DFT results

compound	symmetry	case	functional	remark	result	observed
TaNbW2As8	Cm	-2% biaxial strain in the (100) plane	r²SCAN	-	volume 17.1 A^3/atom	-
ordered GaP0.5Sb0.5	P-4m2	-	PBE0	-	calculated electronic band gap 1.57 eV	-
MnFeCo3Pd3	P4mm	+1.6% biaxial strain in the (001) plane	GGA-PBE	-	a-axis lattice constant 3.919 angstrom; c lattice constant 6.960 angstrom; density 9.428 g cm⁻³; average nearest-neighbor distance 2.519 angstrom; d_min(Mn–first shell) 2.642 angstrom; longest Mn bond length in the first coordination shell 2.800 angstrom	-
Cu2S	Fm-3m	-	PET-OMat-S (machine-learned potential)	-	formation energy -0.05 eV/atom	Cu2S (phase not stated): formation enthalpy = -79.5 kJ/mol
ZrTiV2N4	P2/m	-	MACE-MPA-0 (machine-learned potential)	-	formation energy -1.33 eV/atom	-
Ge3C	P-4m2	-	PET-OMAD-S (machine-learned potential)	-	polycrystalline shear modulus in the Voigt-Reuss-Hill approximation 57.16 GPa; Young's modulus E in the Hill approximation 144.8 GPa; single-crystal elastic constant C11 169.9 GPa; single-crystal elastic constant C12 61.33 GPa; single-crystal elastic constant C13 74.78 GPa; single-crystal elastic constant C33 170.5 GPa	-
wurtzite CdTe	-	-	GGA-PBE	-	lowest optical-branch frequency at the BZ center (negative for an imaginary mode) 27.32 cm-1	-
CuAu-I ordered In0.5Ga0.5As	-	-	GGA-PBEsol	-	density 5.469 g cm⁻³; average nearest-neighbor distance 2.513 angstrom; a-axis lattice constant 4.150 angstrom; c lattice constant 5.895 angstrom; ⟨d⟩ from the As site to its 4 NNs 2.547 angstrom	-
ordered Ga0.5Al0.5Sb	Cm	+3% uniaxial strain along [010]	HSE06@PBE	-	calculated electronic band gap 0.87 eV	-
Li4MoCrO8	Amm2	-0.8% uniaxial strain along [010]	GGA-PBEsol	-	a-axis lattice constant 6.299 angstrom; b lattice parameter 5.760 angstrom; c lattice constant 8.571 angstrom; density 3.244 g cm⁻³; average nearest-neighbor distance 1.783 angstrom; d_min(O–first shell) 1.643 angstrom	-
Sr2PdO3	Immm	-	GW (G0W0@PBEsol)	-	calculated electronic band gap 1.59 eV	-
Ni4AgZn5	P4/mmm	-	PET-OMat-S (machine-learned potential)	-	volume 12.8 A^3/atom	-
wurtzite ZnO	P63mc	-	SCAN	-	calculated minimum direct band gap 1.162 eV	band gap = 3.4 eV
GeSiC2	P-3m1	-	HSE06@PBE	-	calculated electronic band gap 1.80 eV	-
Cu2InGaO4	P-3m1	-	GGA-PBE	-	density 6.064 g cm⁻³; average nearest-neighbor distance 1.927 angstrom; a-axis lattice constant 3.190 angstrom; c lattice constant 11.68 angstrom; ⟨d⟩ from the Ga site to its 6 NNs 2.078 angstrom	-
W2Ag	Fmmm	-0.75% uniaxial strain along [100]	PBE+SOC	-	electronic DOS in a window of about ±0.2 eV centered on the Fermi energy 0.684 states/eV per atom; average electron speed at the Fermi level 4.678 10⁵ m/s	-
CdZn2Se3	P3m1	-	Stillinger-Weber (force field)	-	single-crystal elastic constant C44 24.19 GPa; Poisson's ratio (Voigt–Reuss–Hill average) 0.293; isotropic aggregate VP 4.313 km/s; speed of sound (shear waves, polycrystal) 2.332 km/s; elastic Debye temperature θD 267.5 K	-
Sc2InAl2N5	Immm	-	r2SCAN+rVV10	-	calculated minimum direct band gap 2.013 eV	-
ordered Ge0.25Si0.75C	Cm	-2% biaxial strain in the (001) plane	PET-MAD-S 1.6 (machine-learned potential)	-	volume 10.8 A^3/atom	-
TaSnS3Se	-	sheet	MS2	doubtful	E_vac − EF 5.40 eV	-
CsTe2O6	R-3m	+2% biaxial strain in the (11-20) plane	PET-MAD-S 1.6 (machine-learned potential)	doubtful	volume 16.3 A^3/atom	unstrained CsTe2O6 (R-3m): volume = 15.55 Å³/atom (298 K, diffraction)
NbSi4C5	Imm2	-	GGA-PBEsol	-	formation energy -0.04 eV/atom	-
CdHgSTe	P3m1	-0.5% biaxial strain in the (0001) plane	Stillinger-Weber (force field)	-	strain energy 0.415 meV/atom; mean in-plane normal stress in the tension-positive convention -0.454 GPa	-
ordered HfS0.25Se1.75	P3m1	-	rev-vdW-DF2	-	density 7.342 g cm⁻³; average nearest-neighbor distance 2.652 angstrom; a-axis lattice constant 3.720 angstrom; c lattice constant 24.52 angstrom; ⟨d⟩ from the Hf site to its 6 NNs 2.658 angstrom	-
Co3Al	P-3m1	-	GGA-PBEsol	-	electronic DOS in a window of about ±0.4 eV centered on the Fermi energy 1.002 states/eV per atom; largest local spin magnetic moment μ_spin 1.659 μB	-
HfTa2WC4	R3m	-2% biaxial strain in the (0001) plane	r²SCAN	-	volume 10.9 A^3/atom	-
pyrite-type RuS2	Pa-3	+1.5% biaxial strain in the (001) plane, other dimensions held	TPSS	-	calculated electronic band gap 0.79 eV	unstrained RuS2 (Pa-3): band gap = 1.3 eV (single crystal, optical)
Fe5Co3Pt2	P4/mmm	on the lattice of Fe5Co3Ni2	LDA	-	largest local spin magnetic moment μ_spin 2.291 μB	-
Na2PdC2	P-3m1	+2% biaxial strain in the (0001) plane, other dimensions held	GGA-PBEsol	without LO-TO splitting	maximum zone-center phonon frequency (no LO-TO splitting) 1837 cm-1	unstrained Na2PdC2 (P-3m1): highest zone-centre phonon = 1862 cm⁻¹ (powder, Raman)
ZrHfCN	Cm	+2% biaxial strain in the (010) plane	LAK	-	electronic DOS in a window of about ±0.2 eV centered on the Fermi energy 0.234 states/eV per atom	-
LiAuF6	R-3	+0.8% biaxial strain in the (0001) plane	GGA-PBEsol	-	lowest optical-branch frequency at the BZ center (negative for an imaginary mode) 103.2 cm-1	-
MgSnO2	P4mm	-	LDA	-	formation energy -2.00 eV/atom	-